Computed values

Sr2MnO3Cl in P4/nmm (spins ferromagnetic) was studied in DFT (PBEsol), where its net moment equals 0.57 μB per atom. hexagonal manganese bismuth in P6₃/mmc, hexagonal (-2.25% biaxial strain parallel to (112̄0), zero out-of-plane strain) was studied in DFT (PBE), where its net moment equals 1.76 μB per atom. Measurements on MnBi (P63/mmc) find a net moment of 2.05 μB/atom (at 5 K, by magnetometry, on a single crystal).